Compound & Symmetry & System & Method & Remark & Result & experiment \\
\hline
trigonal C$_{6}$HfNbTa$_{4}$ & P3m1, No. 156 & - & rMS-RPBEl & - & enthalpy of formation -0.67 eV per atom & - \\
In4AsPSb2 & Cm & - & MN15 & - & calculated band gap 1.19 eV & - \\
triclinic Ag$_{2}$AlGaS$_{2}$Te$_{2}$ & P1, No. 1 & - & r2SCAN & - & enthalpy of formation -0.56 eV per atom & - \\
tetragonal PdW$_{8}$ & I4/mmm, No. 139 & - & PET-MAD-S 1.6 (machine-learned potential) & - & VRH shear modulus G 110.2 GPa; aggregate Young's modulus Y (VRH) 288.2 GPa; c$_{11}$ 368.0 GPa; c$_{12}$ 203.5 GPa; c$_{13}$ 170.5 GPa; c$_{33}$ 429.8 GPa & - \\
KCuS & Cmcm & - & r2SCAN+D3(BJ)-ATM & - & enthalpy of formation -0.87 eV per atom & - \\
NaFe2BiO6 & R3 & - & SevenNet-0 (machine-learned potential) & doubtful: it relaxed to a cell whose proportions differ from the given one's by over 8% & c$_{44}$ 40.60 GPa; ν$_{H}$ 0.329; longitudinal sound velocity v$_{l}$ (polycrystalline) 5.294 km s⁻¹; speed of sound (shear waves, polycrystal) 2.673 km s⁻¹; Debye temperature from elastic constants 387.8 K & - \\
half-Heusler GePtTi & - & - & r2SCAN & - & length of lattice vector a 5.947 Å; D$_{calc}$ 9.965 g/cm3; average nearest-neighbor distance 2.575 Å; Pt–neighbour distance averaged over the 8 closest atoms 2.575 Å & a = 5.935 Å (powder, diffraction) \\
tetragonal GeMg$_{2}$SiSr$_{2}$ & P4mm, No. 99 & -2.25% uniaxial strain along [110], other dimensions held & r2SCAN & - & N(E) within ~0.2 eV of E$_{F}$ 0.046 states/eV per atom; energy relative to the unstrained structure 4.103 meV/atom; applied uniaxial stress (σ > 0 for tension) -2.318 GPa & - \\